Calculated properties

formula	symmetry	case	theory	remark	result	measured
Tm₇P₃S₆	P3̄1m, trigonal	(21̄1̄2) facet, against: TiO2	band alignment in G0W0 (on r2SCAN's bands)	4f levels left out	one-shot GW hole barrier ΔEv from TiO₂ (rutile) -2.67 eV; minimum band offset relative to rutile TiO₂ (G0W0) -2.67 eV	-
Ni2GeSi	Pmn21	-	a learned potential, Reuss's bound at 300 K, on a structure that the potential relaxed and DFT didn't	-	Reuss-averaged bulk modulus BR at 300 K (ML potential) 153.4 GPa	-
Sr23SnW7MoO48	P-1	-	r2SCANh	-	density 6.08 g cm⁻³; energy above the convex hull of competing phases 33 meV/atom	-
Zr9C6As4	R-3m	(01-15) surface	r2SCAN	-	specific surface energy 1.56 J/m^2	-
In₂BaO₄	P2₁/c, monoclinic	-	HSE06	-	cell volume per atom 14.8 Å³ per atom	volume 14.68 Å³/atom (diffraction)
Zn₉Ir₁₅Co₈	P3m1, trigonal	(0001) facet, slab: large	RPBE	-	E_ads(N) from RPBE -0.50 eV; E_ads(O) from RPBE 0.55 eV; DFT-RPBE ΔΔE_ads(N − O) -1.05 eV	-
AlSi₂C₂N	Pmn2₁, orthorhombic	-	r2SCAN	-	bulk elastic modulus 221 GPa	-
ZnMg₂Te₃O₁₂	C2/m, monoclinic	pH: 7	a Pourbaix diagram (r2SCAN, with tabulated energies of ions and oxides)	-	aqueous decomposition free energy ΔG_pbx at 1.23 V and pH 7 0.09 eV per atom; fraction of non-O, non-H atoms dissolved or released as gas at pH 7 and 1.23 V 78 %; PBR based on oxygen-containing solid products (pH 7, 1.23 V) 0.2	-
DyLiTe₂	R3̄m, rhombohedral	-	r2SCAN+rVV10	-	density 6.24 g cm⁻³; energy above the convex hull of competing phases -37 meV/atom	-
Fe2P	R-3m	-	r2SCAN	-	maximum local magnetic moment 2.37 μ_B; magnetisation μ0M 0.00 T; absolute spin polarisation at the Fermi level 0.00 %; magnetic energy difference ΔE = E_other − EFM (lowest-energy other order) -162 meV per magnetic atom	Fe2P (P-62m): ordered moment 2.2 μB (for Fe, the largest, at the site with five P neighbours, by neutron diffraction), net moment 0.98 μB/atom (by magnetisation measurements, on a single crystal)
InTa4Se8	R3m	(01-12) surface	r2SCAN	-	specific surface energy 0.39 J/m^2	-
CuSc3O6	R3	-	harmonic phonons (r2SCAN, with PBEsol+U's Born charges)	-	lowest Γ-point optical phonon frequency (r2SCAN, negative if imaginary) 205 cm-1; highest Γ-point phonon frequency without LO-TO splitting (r2SCAN) 636 cm-1; r2SCAN minimum phonon frequency ω_min over cell-doubling modes (< 0 if imaginary) 126 cm-1; r2SCAN most negative phonon frequency (0 if no imaginary modes) 0 cm-1; upper limit of the r2SCAN phonon spectrum 664 cm-1; mean vibrational frequency from the r²SCAN functional 360 cm-1	-